Computed values

Rb3VO4 [I-42m] by r2SCAN meta-GGA (remark: without LO-TO splitting) -> highest Γ-point phonon frequency 827 cm⁻¹
InGa3P2As2 [No. 8] by r2SCAN meta-GGA -> V/N 22.8 A^3/atom
ZrPdSn [P63mc] by r2SCAN+rVV10 -> ΔEf -0.81 eV per atom
InGa2P3 [C222] by DFT (PBEsol) -> ΔEf -0.32 eV per atom
Ta2GaC [No. 160] by PET-OMat-S (machine-learned potential) -> V/N 14.4 A^3/atom
NbMoRuNi [No. 2] by DFT-LDA -> average DOS within approximately ±0.4 eV of the Fermi level 0.819 states/eV per atom
hafnium oxide [No. 137] by PET-OMAD-S (machine-learned potential) -> V/N 10.9 A^3/atom [expt.: HfO2 (P21/c): volume = 11.53 Å³/atom (diffraction)]
TiRh5 [No. 65] by MACE-MPA-0 (machine-learned potential) -> G_VRH 122.2 GPa, VRH Young's modulus 314.9 GPa, isotropic Poisson ratio (VRH) 0.288, aggregate compressional wave velocity VP 6.132 km/s, polycrystalline transverse sound velocity 3.345 km/s, θD^el 458.2 K
HgAlSBr [No. 156], with the lattice vectors of HgAlSCl by vdW-DF3-opt2 (remark: without LO-TO splitting) -> highest Γ-point phonon frequency 503 cm⁻¹
Mn2Fe2HfZrSi4 [C222], +1.8% shear strain between [010] and [001] by r2SCAN meta-GGA -> average nearest-neighbor distance ⟨dNN⟩ 2.427 Å, distance from silicon to the closest atom in its first coordination shell 2.300 Å, maximum first-shell bond length around silicon 2.372 Å
Al5As2P3 [No. 160] by DFT-LDA -> computed E_gap 1.21 eV
RbAuF6 [No. 148] by DFT (PBEsol) -> V/N 16.5 A^3/atom
Ge2Sn4Se5Te [No. 156], ε_biax = -1.5% in the (11-20) plane by N12 (remark: without LO-TO splitting) -> highest Γ-point phonon frequency 174 cm⁻¹
RbScSe2 [No. 166] by r2SCAN meta-GGA -> harmonic average of the effective mass of holes over crystal directions 0.420 m₀
CuAgGa2Br8 [No. 5], external pressure of 1.5 GPa by r2SCAN meta-GGA -> lowest q = 0 optical phonon frequency ν_opt (minus sign if imaginary) 30.04 cm⁻¹, mean electronic dielectric constant ε∞ 3.757, mean long-wavelength refractive index 1.938
Pd2Cu2InSn [No. 107], ε_biax = +0.8% in the (110) plane by r2SCAN+rVV10 -> average DOS within approximately ±0.2 eV of the Fermi level 0.372 states/eV per atom, total energy per atom referenced to zero strain 1.299 meV atom⁻¹, mean in-plane stress (negative in compression) 1.617 GPa
kesterite CZTS, +2% axial strain in the [001] direction by DFT (PBEsol) -> lowest q = 0 optical phonon frequency ν_opt (minus sign if imaginary) 78.37 cm⁻¹
lithium gallium selenide [No. 122] by DFT (PBEsol) -> static dielectric constant 8.7
TaPbP [No. 129] by r2SCAN meta-GGA -> computed E_gap 0.00 eV
D019 Fe3Sn [No. 194], +1% axial strain in the [1-100] direction by r2SCAN+rVV10 -> total magnetic moment per atom 1.99 μ_B/atom [expt.: unstrained Fe3Sn (P63/mmc): saturation moment per atom = 1.7 μB (single crystal, 2 K, SQUID magnetometry)]
ZnHfO3 [Amm2] by r2SCAN meta-GGA -> computed lowest direct band-gap energy E_dir 3.277 eV
titanium diselenide [No. 136] by HSE06 hybrid DFT -> average DOS within approximately ±0.2 eV of the Fermi level 0.051 states/eV per atom
V [Im-3m] by TASK -> average DOS within approximately ±0.2 eV of the Fermi level 1.600 states/eV per atom, avg. Fermi velocity vF 4.327 10⁵ m/s, Drude ħω_p (rms average over x, y and z) 8.374 eV, product of resistivity and electron mean free path, averaged over directions 3.559 10⁻¹⁶ Ω m² [expt.: plasma energy = 4.92 eV (from infrared Drude fit, optical)]
Mo2Si [No. 140] by r2SCAN+SOC -> ΔEf -0.31 eV per atom
AlBiO3 [No. 12], ε_biax = +1% in the (001) plane by SevenNet-0 (machine-learned potential) -> lowest q = 0 optical phonon frequency ν_opt (minus sign if imaginary) 64.25 cm⁻¹
RbY2TlS4 [No. 187] by r2SCAN meta-GGA -> V/N 26.8 A^3/atom
Cd3STe2 [No. 44], ε_biax = -1% in the (001) plane by r2SCAN meta-GGA -> V/N 31.4 A^3/atom
HfMoZrCN2 [No. 63] by r2SCAN meta-GGA -> ΔEf -1.11 eV per atom
SrNiSnGe2 [No. 107] by BEEF-vdW -> V/N 21.9 A^3/atom
Zn6SeS5 [P31m] by r2SCAN meta-GGA -> calculated density 4.351 g/cc, average nearest-neighbor distance ⟨dNN⟩ 2.342 Å, cell length a 6.647 Å, c-axis length 6.298 Å, average nearest-neighbor distance around S (CN = 4) 2.338 Å, average nearest-neighbor distance around Se (CN = 4) 2.439 Å
silver plumbite [No. 15] by r2SCAN meta-GGA -> mean electronic dielectric constant ε∞ 6.838, mean long-wavelength refractive index 2.615
Cu2In [Fd-3m] by DFT-LDA -> ΔEf -0.02 eV per atom [expt.: Cu2In (η, P63/mmc): formation enthalpy = -24 kJ/mol, or -0.0829 eV/atom]